Computed values

WMoO6 in Amm2, at 1.5 GPa; MACE-MPA-0 (machine-learned potential); volume 14.5 A^3/atom
MgY2O4 in I4/mmm; AM05; volume 11.9 A^3/atom
ordered InBr0.25Cl0.25I0.5 in Cm; DFT (PBEsol); volume 32.1 A^3/atom
ordered Si0.25Ge0.75 in P3m1; DFT-LDA; volume 21.2 A^3/atom
Ba2SrTi3O9 in P3m1; DFT (PBE); volume 13.1 A^3/atom
Sn3GeSi3 in Cm; GFN1-xTB (tight binding); volume 26.6 A^3/atom
SiO2 in Fd-3m; rigid-ion Morse (force field); volume 17.0 A^3/atom; vs experiment: volume = 15.04 Å³/atom (diffraction)
PbSr in Cmcm; PBE+D3; volume 36.8 A^3/atom; vs experiment: volume = 35.66 Å³/atom (diffraction)
2D layered Cs3Sb2I9, +2.4% isotropic strain within the (0001) plane; DFT (PBE); volume 50.9 A^3/atom; vs experiment: unstrained Cs3Sb2I9 (P-3m1): volume = 45.73 Å³/atom (diffraction)
SnHgN2 in R3m, under uniaxial strain of +2.4% in the [11-20] direction; PET-MAD-S 1.6 (machine-learned potential); volume 16.4 A^3/atom
ordered InP0.5As0.5 in P3m1; DFT (PBE); volume 27.9 A^3/atom
CoPd3Ni2Si3 in I-4m2, at 12 GPa; r2SCAN meta-GGA; volume 13.4 A^3/atom
NaAs2 in Fd-3m; r2SCAN meta-GGA; volume 21.5 A^3/atom
ZnFeCo2 in P4/mmm; DFT (PBE); volume 11.7 A^3/atom
Zr3CN in R-3, under uniaxial strain of -0.8% in the [0001] direction; PET-MAD-S 1.6 (machine-learned potential); volume 14.9 A^3/atom
AgKCsSbCl6 in F-43m; DFT (PBE); volume 31.2 A^3/atom
VZr2HfO8 in C222; MACE-MPA-0 (machine-learned potential); volume 13.9 A^3/atom
Ba2SrSn3O9 in Cmmm; DFT (PBEsol); volume 13.8 A^3/atom
Sn5Pb4Si in R3m; DFT (PBE); volume 37.6 A^3/atom
B-Nb2O5 in C2/c, +2% uniaxial strain along [010]; CHGNet 0.3.0 (machine-learned potential); volume 13.0 A^3/atom; vs experiment: unstrained Nb2O5 (C2/c): volume = 11.91 Å³/atom (diffraction)
Zn4SeTe3 in P3m1; DFT (PBE); volume 28.0 A^3/atom
B1 BaS; rSCAN; volume 33.3 A^3/atom; vs experiment: volume = 32.58 Å³/atom (diffraction)
Nb3HfO8 in Immm, +2.4% isotropic strain within the (010) plane; DFT (PBE); volume 12.6 A^3/atom
NbLuO4 in P-4m2; DFT (PBEsol); volume 10.8 A^3/atom